compound, symmetry, system, method, remark, result, lab value
MnCoAs4, P2/m, -, hybrid DFT (HSE06), -, computed band-gap energy 0.00 eV, -
2H-WSe2, P63/mmc, -, HSE06+D3(BJ), -, computed direct band gap 1.940 eV, "smallest direct gap 1.69 eV (as the energy of the A exciton, extrapolated to 0 K, by reflectance contrast spectroscopy, on a flake 20 nm thick)"
ordered Mg₀.₂Hg₀.₈S₀.₂Te₀.₈, Imm2, -, DFT (r2SCAN), -, "average κ_L at 300 K 0.500 W/(m K); isotopically pure lattice thermal conductivity κ_pure at 300 K, averaged over x, y and z 0.503 W/(m K)", -
ordered Al₁.₅Ga₀.₅O₃, Pc, -, hybrid DFT (HSE06), -, computed direct band gap 6.382 eV, "Al1.5Ga0.5O3 (alloy, R-3c): band gap 7.88 eV (film, XPS energy-loss onset)"
VNbP₂, P3̄m1, -, DFT-PBEsol, -, elastic Debye temperature θ_D 599.6 K, -
AuRhF₄, Cmmm, -, r2SCAN+D3(BJ), without LO-TO splitting, ω_max(Γ) 515 cm-1, -
ordered Rb₀.₅Na₀.₂₅K₀.₂₅H, Cmmm, -, hybrid DFT (HSE06), -, mean atomic volume 23.3 Å³ per atom, -
ZrS₂, P6₃mc, -3% biaxial strain in the (0001) plane, HSE06+D3, -, strain perpendicular to the (0001) plane 1.329 %, -
Sr₂Au, P3̄m1, -, DFT-PBEsol, -, computed band-gap energy 0.00 eV, -
BSeCl, Amm2, -1% uniaxial strain along [010], EV93, -, computed band-gap energy 2.10 eV, -
ordered Cs₀.₅Rb₀.₅K₂TeH, I4/mmm, -, DFT (r2SCAN), without LO-TO splitting, ω_max(Γ) 881 cm-1, -
ScGe₂SbSe₂S₃, Cm, -, DFT (r2SCAN), -, conduction-band effective mass 0.39 m_e, -
LiGeP, P3m1, -, DFT-PBEsol, -, elastic Debye temperature θ_D 339.9 K, -
NaInS₂, P3̄m1, -, DFT-PBEsol, -, mean atomic volume 20.9 Å³ per atom, NaInS2 (R-3m): volume 20.76 Å³/atom (diffraction)
SrMgAl₂, R3m, -, DFT-PBEsol, -, in-plane ρλ product 13.83 10⁻¹⁶ Ω m²; ρ × λ parallel to the c axis 14.84 10⁻¹⁶ Ω m²; Poisson's ratio ν_H in the Hill approximation 0.253; longitudinal wave velocity of the polycrystalline aggregate 4.908 km s⁻¹; v_t (polycrystal) 2.822 km s⁻¹; elastic Debye temperature θ_D 312.7 K, -
ScAlGa, Cmcm, -, DFT-PBEsol, -, mean atomic volume 17.8 Å³ per atom, -
RbNaMgO₂, C2/c, -1.5% biaxial strain in the (001) plane, B3LYP, -, computed direct band gap 4.612 eV; energy relative to the unstrained structure 2.399 meV/atom; average in-plane stress (tensile positive) -1.496 GPa, -
Mg₂AgAlS₄, I4̄2m, -, hybrid DFT (HSE06), -, computed band-gap energy 3.48 eV, -
Al₄N₃P, P4̄3m, at 16 GPa, DFT-PBEsol, doubtful: two programs disagree under PBEsol, "average κ_L at 300 K 80.34 W/(m K); isotopically pure lattice thermal conductivity κ_pure at 300 K, averaged over x, y and z 80.37 W/(m K)", -
MgB₂SeS₃, Cm, -, r2SCAN+D3(BJ)-ATM, doubtful: it includes the strain energy of another functional's geometry, E_form -0.71 eV/atom, -
CaRuO₄, I4₁/a, -, r2SCAN+rVV10, -, E_form -1.83 eV/atom, -
Nb₅Al, Cmmm, -, DFT (r2SCAN), -, mean atomic volume 17.7 Å³ per atom, -
YPd₂Al, P6₃/mmc, -, hybrid DFT (HSE06), -, mean atomic volume 18.8 Å³ per atom, -
ordered Ta₀.₇₅Nb₀.₂₅AsO, P1, -, r2SCAN+rVV10, -, mean atomic volume 15.5 Å³ per atom, -
ordered In₀.₅Ga₀.₅, P2₁/m, -, DFT (LDA), -, density of states N(E) averaged over approximately E_F ± 0.2 eV 0.421 states/eV per atom; mean magnitude of the group velocity on the Fermi surface 11.29 10⁵ m/s, -
HfRhNiSn, F-43m, -, DFT (r2SCAN), -, lowest zone-center optical phonon frequency (negative if imaginary) 71.31 cm-1, -
Mn3Zn2Al, Cmmm, -, hybrid DFT (HSE06), -, mean atomic volume 15.5 Å³ per atom, -
ordered MgS₀.₅Se₀.₅, R3̄m, +0.5% biaxial strain in the (0001) plane, DFT (r2SCAN), -, strain perpendicular to the (0001) plane -0.255 %, -
AgPSnS₄, Imma, -, HISS+SOC, -, computed band-gap energy 0.85 eV, -
ScAuGe, F4̄3m, -, DFT-PBEsol, -, maximum zone-centre vibrational frequency of the computational cell 250.7 cm-1, -
V₂Co, I4/mcm, -, DFT (r2SCAN), -, ρ_calc 7.181 g/cm³; mean NN distance 2.401 Å; lattice constant a 5.625 Å; c-axis length 4.701 Å; avg. NN distance at the V site (15 neighbors) 2.768 Å, -
Zr2NbN3, P-3m1, -, hybrid DFT (HSE06), -, density of states N(E) averaged over approximately E_F ± 0.2 eV 0.297 states/eV per atom, -